Computed values

Q: What does r²SCAN give for wurtsalt ZnZrN2 (space group P3m1)?
A: The atomic volume is 12.3 Å^3/atom.

Task: estimate the r²SCAN result for ThB2C2 (space group I4/mcm).
Answer: net magnetic moment μ 0.00 μB/atom

Task: estimate the phonons alone in r²SCAN, at 300 K result for Th2GeTe (space group R-3m).
Answer: r2SCAN electron mean free path at room temperature 9.5 nm

Task: estimate the r²SCAN result for LiSrSnGe (space group Cmcm).
Answer: formation energy from the elements -0.57 eV atom⁻¹

Q: What does r²SCAN give for Ca2ZrTiO6 (space group R3)?
A: The atomic volume is 12.3 Å^3/atom.

Q: What does r²SCAN, of the electrons alone, at long wavelengths give for CaZrF6 (calcium hexafluorozirconate) (space group P-1)?
A: The refraction index is 1.567 and the Δn is 0.036.

Task: estimate the rev-vdW-DF2 result for TaS (tantalum monosulfide) (space group P-6m2).
Answer: net magnetic moment μ 0.00 μB/atom

Task: estimate the r²SCAN, of the electrons alone, at long wavelengths result for MoTi3Y2O12 (space group P-1).
Answer: refraction index 2.377 and Δn 0.227

Task: estimate the r²SCAN result for Th2KP3 (space group P-3m1).
Answer: net magnetic moment μ 0.00 μB/atom

Q: What does r²SCAN, averaged at 300 K give for NbNaO2 (space group P-6m2)?
A: The direction-averaged hole mass is 0.75 m₀.

Task: estimate the GGA-PBEsol result for NiSr7Ge (space group P-6m2).
Answer: net magnetic moment μ 0.00 μB/atom

Task: estimate the r²SCAN with independent particles and HSE06's gap result for alpha-lithium aluminate (gap: HSE06, wavelength: 589, thickness: 500).
Answer: high-frequency dielectric constant ε_∞ in the independent-particle approximation 2.80

Q: What does HSE give for K4OI2 (space group I4/mmm)?
A: The calculated minimum vertical gap between the valence and conduction bands is 2.53 eV.

Task: estimate the r²SCAN result for PdNiRa2H6 (space group I4mm).
Answer: net magnetic moment μ 0.00 μB/atom

Task: estimate the the Wannier-Mott model (on r²SCAN's masses and permittivity) result for LiZnAs (lithium zinc arsenide) (space group Pnma).
Answer: effective Bohr radius of the Mott-Wannier exciton 56.2 Å and exciton binding energy E_b (Wannier–Mott model) 0.011 eV

Q: What does r²SCAN+rVV10 give for GaBrF (space group P21/c)?
A: The maximum phonon frequency ω_max at the Gamma point (no NAC) is 537 cm⁻¹, the phonon frequency ω of the strongest Raman-active mode with 120 < ω < 400 cm⁻¹ is 130 cm⁻¹, the dS/dΩ of the strongest Raman line within 120–400 cm⁻¹ is 463.6 10⁻⁹ per cm and steradian, the total Raman dS/dΩ (non-LO modes, 120–400 cm⁻¹) is 890.5 10⁻⁹ per cm and steradian and the peak area of the strongest Raman mode in the 120–400 cm⁻¹ region normalized to the area of the entire spectrum is 33 %.

Q: What does r²SCAN give for MnRbTe2 (space group I-4m2)?
A: The formation energy from the elements is -0.75 eV atom⁻¹.

Task: estimate the r²SCAN result for AlZr2 (space group I4/mcm).
Answer: calculated band-gap energy 0.00 eV
In experiments on AlZr2 (phase not stated), the band gap is 0 eV (metallic, no gap).

Q: What does r²SCAN+rVV10 give for hexagonal titanium diboride?
A: The atomic volume is 8.5 Å^3/atom.
In the lab, it shows a volume of 8.55 Å³/atom (diffraction).

Task: estimate the r²SCAN+rVV10 result for ZnSrSb2 (space group Pnma).
Answer: atomic volume 27.6 Å^3/atom
In experiments on it, the volume is 28.08 Å³/atom (diffraction).

Q: What does r²SCAN+rVV10 give for PdLa2Sb2 (space group P-4m2)?
A: The formation energy from the elements is -1.33 eV atom⁻¹.

Q: What does r²SCAN, static, by perturbation theory give for VO2F (vanadium dioxyfluoride) (space group Pna21)?
A: The d_powder(ω = 0) is 15.10 pm/V and the directional maximum of static d_SHG for like polarizations is 21.49 pm/V.

Q: What does PBEsol, quasi-harmonic to first order give for Rh3GdB2 (space group P6/mmm)?
A: The orientationally averaged linear TEC α at room temperature (GGA-PBEsol) is 9.6 ppm/K, the average α_L (PBEsol, 300–1000 K) is 10.6 ppm/K, the thermodynamic Gruneisen parameter γ_th from PBEsol at room temperature is 2.28 and the thermal pressure coefficient αK_T at room temperature (PBEsol) is 6.36 MPa/K.

Task: estimate the r²SCAN+rVV10 result for AgAuBr4 (space group I4/mcm).
Answer: wavenumber of the softest optical phonon 18 cm⁻¹, wavenumber of the highest vibrational mode at the Brillouin zone center with TO–LO splitting 233 cm⁻¹ and vibrational frequency of silver moving in phase with its own copies 48 cm⁻¹